formula & space group & case & measured & functional & result \\
\hline
wurtzite ZnS & P63mc & -3.6% biaxial strain in the (11-20) plane & unstrained ZnS (P63mc): volume = 19.81 Å³/atom (diffraction) & PBE+D3 & average volume per atom 19.2 Å³/atom \\
WGeSi & I4mm & +2.25% biaxial strain in the (100) plane & - & DFT-PBEsol & computed band-gap energy 0.00 eV \\
YGa2AlN4 & Pm & - & - & DFT (LDA) & lattice parameter a 5.213 Å; unit-cell parameter b 3.277 Å; unit cell dimension c 5.763 Å; density 5.251 g/cm3; ⟨d$_{NN}$⟩ 1.927 Å; conventional-cell β 90.20 degrees \\
PbSnCl4 & R-3m & -3.6% biaxial strain in the (11-20) plane, other dimensions held & - & PBE0@PBE & computed minimum direct energy gap 4.726 eV \\
orthorhombic ordered SrZr$_{0.5}$Hf$_{0.5}$O$_{3}$ & Pmm2 & - & - & DFT-PBEsol & density 6.427 g/cm3; ⟨d$_{NN}$⟩ 2.166 Å; lattice parameter a 4.105 Å; unit-cell parameter b 8.215 Å; unit cell dimension c 4.145 Å; mean distance d$_{avg}$ of the 5 nearest atoms from the Hf site 2.044 Å \\
monoclinic ordered Hf$_{0.5}$Zr$_{0.5}$Se$_{1.5}$Te$_{0.5}$ & P2$_{1}$/m & - & - & DFT-PBE & density of states N(E) averaged over approximately E$_{F}$ ± 0.4 eV 0.197 states/eV per atom \\
trigonal ordered Mg$_{0.5}$Zn$_{0.5}$O & P3m1 & - & - & DFT-PBE & electron effective mass 0.25 m₀ \\
SbB2N3 & P63/mcm & - & - & hybrid DFT (HSE06) & computed minimum direct energy gap 1.365 eV \\
trigonal ordered Hf$_{0.5}$Ti$_{0.5}$Sb$_{0.5}$P$_{0.5}$ & P3m1 & 25% unlike-species pairs, P3m1 ordering & - & DFT (r2SCAN) & average volume per atom 19.3 Å³/atom \\
tetragonal La$_{3}$FeAl$_{2}$O$_{9}$ & P4/mmm & - & - & DFT-PBEsol & average volume per atom 10.8 Å³/atom \\
monoclinic Al$_{4}$N$_{3}$F$_{3}$ & C2 & -2% equibiaxial strain in (001) & - & PET-OMAD-S+D3(BJ) (machine-learned potential) & E(ε) − E(0) 9.035 meV per atom; direction-averaged in-plane stress σ$_{ip}$ (positive for tension) -7.884 GPa \\
hexagonal CuGaS$_{2}$ & P6$_{3}$/mmc & - & CuGaS2 (I-42d): band gap = 2.5 eV (10 K, free-exciton photoluminescence) & PBE+U & computed band-gap energy 0.87 eV \\
trigonal TiO$_{2}$ & P3$_{2}$21 & -2.4% equibiaxial strain in (11-20) & unstrained TiO2 (P42/mnm): volume = 10.38 Å³/atom (diffraction) & DFT-PBEsol & average volume per atom 18.6 Å³/atom \\
orthorhombic ordered Ta$_{0.5}$Nb$_{0.5}$MoP$_{2}$ & Imm2 & - & - & DFT-PBE & lattice parameter a 3.279 Å; unit-cell parameter b 13.07 Å; unit cell dimension c 5.680 Å; density 8.041 g/cm3; ⟨d$_{NN}$⟩ 2.485 Å; d$_{min}$(Mo–first shell) 2.470 Å \\
monoclinic B$_{4}$N$_{3}$P & Cm & - & - & DFT-PBE & computed minimum direct energy gap 0.941 eV \\
orthorhombic ordered Mg$_{0.6}$Zn$_{0.4}$Se & Immm & - & - & DFT-PBEsol & θ$_{D}$ from elastic constants 334.5 K \\